Simulation summary

formula, space group, system, theory, remark, result, lab value
CrFeNiPt, "Pmm2, no. 25", "biaxial ε∥ = +0.75%, (100) plane", PBEsol, -, calculated band gap 0.00 eV, -
GeSi11, "P3m1, no. 156", -, r2SCAN+SOC, -, mean electron mass 0.27 electron masses, -
B6N5P, "P-6m2, no. 187", -, GFN1-xTB (tight binding), -, shear modulus (Hill average) 54.16 GPa; Young's modulus (Hill average) 141.1 GPa; elastic constant C11 660.9 GPa; elastic constant C12 314.7 GPa; elastic constant C13 5.20 GPa; elastic constant C33 16.96 GPa, -
Heusler GeMnPd2, -, "biaxial ε∥ = -1.5%, (001) plane", WC, -, net moment 1.01 μB per atom, "unstrained GeMnPd2 (L21, Fm-3m): saturation moment per atom = 0.8 μB (spontaneous magnetisation at 4.2 or 5 K)"
In4SSe2Te, "P3m1, no. 156", "ε_[1-100] = -2.4%, uniaxial", SevenNet-l3i5+D3(BJ) (machine-learned potential), -, volume 30.2 Å³ per atom, -
Ca2O6TiV, "P4/mmm, no. 123", -, PBEsol, doubtful, density 4.161 g/cm³; mean distance to the nearest neighbour 2.043 Å; lattice constant a 5.374 Å; lattice constant c 3.800 Å; mean distance from the V site to its 6 nearest neighbours 1.881 Å, -
cubic Cl3CsHg, "Pm-3m, no. 221", "ε_[110] = +0.75%, uniaxial", PBE, -, "energy relative to the unstrained cell 0.130 meV/atom; uniaxial stress, positive in tension 0.190 GPa", -
CoF7HfTl, "Cmcm, no. 63", -, PBE+U, -, largest spin moment on one atom 2.810 μB, -
LaNbO4, P-4m2, -, HSEsol, -, calculated smallest direct gap 3.235 eV, "LaNbO4 (C2/c): optical gap = 4.35 eV (from a fit that allows for excitons, at an unstated temperature, by diffuse reflectance, on a powder)"
InN2Sc, "P4/mmm, no. 123", -, RPBE, -, calculated smallest direct gap 0.652 eV, -
CoHf5Sn3, "P6_3/mcm, no. 193", -, PBE, -, energy of formation -0.40 eV per atom, -
BaLa3Ni2O8, Amm2, -, PBE+U, -, volume 13.9 Å³ per atom, -